DFT results

Task: estimate the r²SCAN result for Al<sub>8</sub>HfSc<sub>3</sub> (space group P3m1, No. 156).
Answer: lattice constant a 5.294 Å, lattice constant c 8.755 Å, density 4.135 g/cm³ and mean distance to the nearest neighbour 2.772 Å

Q: What does r²SCAN+rVV10 give for Pt<sub>2</sub>MoSe<sub>4</sub>Te<sub>2</sub> (space group C2/m, No. 12)?
A: The magnetic moment is 0.27 μB per atom.

Task: estimate the PET-OMat-S+D3(BJ) (machine-learned potential) result for MgCaSe<sub>2</sub> (space group R-3m, No. 166) (remark: without LO-TO splitting).
Answer: highest zone-center phonon 294 cm⁻¹

Task: estimate the PBEsol+DMFT result for V<sub>4</sub>N<sub>2</sub>AsSb (space group P-6m2, No. 187).
Answer: largest lasting moment of a d shell in the paramagnet 0.365 μB, largest instantaneous moment of a d shell 1.867 μB and mass enhancement of the quasiparticles 1.410

Task: estimate the MACE-MPA-0 (machine-learned potential) result for Ti<sub>2</sub>Se (space group P6<sub>3</sub>/mmc, No. 194) (on the lattice of Zr2Se).
Answer: lowest optical phonon at the zone centre (negative if imaginary) 44.84 cm⁻¹

Task: estimate the GGA-PBEsol result for frankdicksonite (barium difluoride) (started as C2/m).
Answer: energy relative to the fluorite structure 0.02 meV/atom, Poisson's ratio (Hill average) 0.318, longitudinal speed of sound in a polycrystal 4.384 km/s, transverse speed of sound in a polycrystal 2.267 km/s and elastic Debye temperature 282.1 K
When BaF2 (Fm-3m) is measured, the Poisson's ratio is 0.31 (cubic, 293 K, polycrystal average from single-crystal data), the longitudinal speed of sound is 4.35 km/s (fluorite, polycrystal), the transverse speed of sound is 2.284 km/s (fluorite, 298 K, Hill average, pulse superposition) and the Debye temperature is 282 K (cubic).

Q: What does PBEsol+SOC give for moncheite (platinum ditelluride) (+1% uniaxial strain along [11-20])?
A: The density of states within about 0.2 eV of the Fermi level is 0.446 states/eV per atom and the mean Fermi velocity is 5.022 10⁵ m/s.

Q: What does r²SCAN+D4 give for α-dilithium oxide (+3% uniaxial strain along [001])?
A: The lowest optical phonon at the zone centre (negative if imaginary) is 443.1 cm⁻¹, the mean electronic relative permittivity is 2.740, the long-wavelength refractive index (mean over directions) is 1.655 and the birefringence (extraordinary less ordinary index) is -0.002.
When unstrained Li2O (Fm-3m) is measured, the electronic permittivity is 2.68 (infrared reflectivity). When unstrained Li2O (cubic, Fm-3m) is measured, the refractive index is 1.644 (at 589 nm, 298 K).

Q: What does HISS give for Al<sub>3</sub>InN<sub>2</sub>P<sub>2</sub> (space group P3m1, No. 156)?
A: The transverse speed of sound in a polycrystal is 4.108 km/s and the elastic Debye temperature is 539.0 K.

Q: What does HSE give for MgInZr8Cu2 (space group I4/mmm)?
A: The density of states within about 0.4 eV of the Fermi level is 0.612 states/eV per atom, the highest zone-centre vibration of the computed cell is 258.4 cm⁻¹ and the energy of mixing from MgZr4Cu and InZr4Cu in the P4/mmm structure is -16.76 meV/atom.

Task: estimate the r²SCAN result for Na3InP2 (space group Ibam) (-1% biaxial strain in the (001) plane).
Answer: longest distance from Na to its first shell of neighbours 3.669 Å and strain normal to the (001) plane 0.842 %

Task: estimate the r²SCAN result for cubic tin(IV) oxide (space group Pa-3, No. 205) (+2.25% shear strain between [110] and [001]).
Answer: energy relative to the unstrained cell 2.135 meV/atom and shear stress 2.746 GPa

Task: estimate the GGA-PBEsol result for VLiMgO<sub>4</sub> (space group Cmcm, No. 63).
Answer: highest zone-centre vibration of the computed cell 905.1 cm⁻¹

Task: estimate the GGA-PBEsol result for Sc2Ni2Ge (space group Immm) (+1% biaxial strain in the (010) plane).
Answer: lowest optical phonon at the zone centre (negative if imaginary) 113.3 cm⁻¹

Q: What does HSE give for AuHf<sub>3</sub> (space group Pm-3n, No. 223)?
A: The calculated band gap is 0.00 eV.

Q: What does r²SCAN give for ScLa<sub>3</sub>O (space group Pm-3m, No. 221) (remark: without LO-TO splitting)?
A: The highest zone-center phonon is 293 cm⁻¹.